Computed values

Q: What does r2SCAN+rVV10 give for Be2(BO3)Br in C2, monoclinic?
A: The volume per atom is 13 A^3/atom.

Task: estimate the r2SCAN meta-GGA result for Ni11Be9 in C2/m, monoclinic.
Answer: volume per atom 9 A^3/atom

Task: estimate the r2SCAN meta-GGA result for CaScNi3Si4 in Amm2, orthorhombic.
Answer: volume per atom 15 A^3/atom

Task: estimate the DFT (PBE) result for CsCaYCl6 in P-31c, trigonal.
Answer: volume per atom 38 A^3/atom

Q: What does r2SCAN+rVV10 give for TlLaCu2O4 in P4/mmm?
A: The volume per atom is 14 A^3/atom.

Task: estimate the DFT (PBE) result for La2O2(TeO3) in P-1.
Answer: volume per atom 18 A^3/atom

Q: What does r2SCAN+rVV10 give for PbHfS3 in Pnma, orthorhombic?
A: The volume per atom is 23 A^3/atom.
In the lab, it shows a volume of 23.40 Å³/atom (diffraction).

Task: estimate the r2SCAN meta-GGA result for ThCoSn in P-62m, hexagonal.
Answer: volume per atom 21 A^3/atom

Q: What does r2SCAN meta-GGA give for LaYO3 in Cm?
A: The volume per atom is 15 A^3/atom.

Task: estimate the r2SCAN+rVV10 result for ScIrTe in F-43m.
Answer: volume per atom 21 A^3/atom

Q: What does DFT (PBE) give for CeCo3B2 in P6/mmm, hexagonal?
A: The volume per atom is 11 A^3/atom.
In the lab, it shows a volume of 11.23 Å³/atom (diffraction).

Q: What does r2SCAN meta-GGA give for K2NaRuO4 in P2/c, monoclinic?
A: The volume per atom is 14 A^3/atom.

Q: What does HSEsol give for Cu2SiSe3 in Cc, monoclinic?
A: The volume per atom is 20 A^3/atom.

Task: estimate the DFT (PBE) result for KSbF6 in Fm-3m.
Answer: volume per atom 24 A^3/atom

Task: estimate the r2SCAN meta-GGA result for MnCo2P in Fm-3m, cubic.
Answer: volume per atom 11 A^3/atom

Task: estimate the DFT (PBE) result for NaZnBi in P4/nmm.
Answer: volume per atom 27 A^3/atom

Task: estimate the r2SCAN+rVV10 result for Ra2PI in R-3m, rhombohedral.
Answer: volume per atom 44 A^3/atom

Q: What does r2SCAN meta-GGA give for Cs2AuSn in P-4 (no spin)?
A: The volume per atom is 46 A^3/atom.

Task: estimate the DFT (PBE) result for Li2O in Pnma.
Answer: volume per atom 8 A^3/atom
Measurements on Li2O (Fm-3m) find a volume of 8.18 Å³/atom (diffraction).

Q: What does r2SCAN meta-GGA give for RbLiWO4 in Cc?
A: The volume per atom is 18 A^3/atom.

Q: What does HSE06 hybrid DFT give for Cs2HfF6 in P-3m1, trigonal?
A: The volume per atom is 21 A^3/atom.
Measurements on it find a volume of 19.65 Å³/atom (diffraction).

Task: estimate the r2SCAN+rVV10 result for LiAgAl2Te4 in I-42m, tetragonal.
Answer: volume per atom 30 A^3/atom

Q: What does r2SCAN meta-GGA give for SrWTeO6 in P-42_1m, tetragonal?
A: The volume per atom is 15 A^3/atom.

Q: What does r2SCAN meta-GGA give for NaIn3Se4 in I422, tetragonal?
A: The volume per atom is 27 A^3/atom.